Q: What does HSE06@PBE give for In2SeS [Pm]?
A: The calculated bandgap energy is 1.15 eV.

Task: estimate the DFT (LDA) result for Bi2O2Se [I4/mmm].
Answer: calculated bandgap energy 0.41 eV

Q: What does GW (G0W0 from PBE) give for LaYO3 [P3m1] (at 2.5 GPa)?
A: The calculated bandgap energy is 5.68 eV.

When CdCl2 (phase not stated) is measured, the band gap is 6.7 eV (35 K, approximate, onset of interband transition above exciton peak, reflectance).
Task: estimate the GW (G0W0 from PBE) result for CdCl2 [P42/nmc].
Answer: calculated bandgap energy 4.67 eV

Q: What does DFT (PBE) give for WTaS2Se2 [P-6m2]?
A: The calculated bandgap energy is 0.00 eV.

Task: estimate the DFT (PBE) result for Au2In6Sn [P-3m1] (P-3m1 order with 17% unlike pairs).
Answer: calculated bandgap energy 0.00 eV

Q: What does DFT (r2SCAN) give for Pt8Ge3Si5 [Cm] (on the lattice of Ni8Ge3Si5)?
A: The calculated bandgap energy is 0.00 eV.

Experiment gives unstrained Cs2SnCl6 (Fm-3m) an optical gap of 4.89 eV (powder, diffuse reflectance).
Task: estimate the HSE06@PBE result for vacancy-ordered double perovskite Cs2SnCl6 [Fm-3m] (-3% biaxial strain in the (001) plane).
Answer: calculated bandgap energy 3.79 eV

Task: estimate the LAK result for GeSiO4 [P-6m2].
Answer: calculated bandgap energy 4.68 eV

Task: estimate the DFT (PBEsol) result for ThBi2 [P4/nmm] (at 2 GPa).
Answer: calculated bandgap energy 0.00 eV

As measured, GaTe0.5Se0.5 (alloy, monoclinic, C2/m) has a band gap of 1.8 eV (nanostructure, photoluminescence).
Q: What does PBE0@PBE give for Ga2TeSe [P-6m2] (P-6m2 order with 35% unlike pairs)?
A: The calculated bandgap energy is 1.23 eV.

Q: What does DFT (PBE) give for V2Al [P42/mnm] (-2.4% biaxial strain in the (001) plane)?
A: The calculated bandgap energy is 0.00 eV.